Computed values

Within r²SCAN, Cu2NaS4V in No. 111 is found to have a total magnetic moment per atom of 0.00 μB/atom.
Within r²SCAN, the (100) surface plane of B5Y2 in No. 14 is found to have a surface energy of 2.07 J m⁻².
Within r²SCAN+rVV10, InSb7Sn4 in No. 156 is found to have an energy width of the hyperbolic regime of 0.00 eV, a chroma C* of 0.0, a CIE 1976 lightness (L*) of 94, a CIELAB a* of 0.00, a b* of 0.0 and a smallest eigenvalue of the plasma frequency tensor of 4.20 eV.
When OsSi (P213) is measured, the volume is 13.22 Å³/atom (diffraction). Within HSE06+D3, OsSi in No. 216 is found to have a volume of 18.1 A^3/atom.
The (110) surface plane of Al2CuS4 in No. 227 was studied in r²SCAN, where its surface energy equals 0.53 J m⁻².
Be2Cl2CsI4Li in No. 1 was studied in r²SCAN+rVV10, where its formation energy per atom equals -1.33 eV/atom.
B2O6SbSc in No. 148 was studied in r²SCAN, where its formation energy per atom equals -2.55 eV/atom.
BeZn2GeP2Se2 in P-4m2 was studied in r²SCAN, where its total magnetic moment per atom equals 0.00 μB/atom.
Within isotropic Eliashberg theory in r²SCAN, Pd4Cu3H3 in I4mm (spin-orbit: if heavy) is found to have a r2SCAN-based isotropic Migdal–Eliashberg critical temperature corrected for spin-orbit interaction where applicable of 0.4 K.
Within r²SCAN+rVV10, In2Ru3Sb5 in No. 217 is found to have a bulk elastic modulus of 130 GPa.
Within r²SCAN, Al2Fe2GaTe2 in No. 164 is found to have a formation energy per atom of -0.28 eV/atom.
Within r²SCAN+rVV10, from the optical spectrum, Ba2InO in No. 63 is found to have a Drude plasma energy ħω_p of 2.54 eV.